Computed values

Formula  Space group  System  Theory  Result  measured
Ti<sub>2</sub>Ni<sub>3</sub>Ga  #164  -  r²SCAN  cell volume per atom 12.8 Å3/atom  -
Bi2NiMnO6  C2/c  -  r2SCAN+U  magnetic moment per atom 0.50 Bohr magnetons per atom  Bi2NiMnO6 (monoclinic rock-salt ordered double perovskite, C2): saturation moment per atom 0.41 μB (ceramic, 5 K, SQUID magnetometry)
LiNiO<sub>2</sub>  #12  element: Li  r2SCAN+U  theoretical E<sub>g</sub> (Li fully extracted) 1.72 eV  -
SiP<sub>2</sub>  #166  -  r2SCAN+rVV10  formation enthalpy -0.01 eV/atom  -